C16H12CdN10S2 (P-1): theory against experiment

Volume
- expt.: 12.01 Å³/atom (294 K, diffraction)
- calculated, r2SCAN+rVV10: 11.38 Å³/atom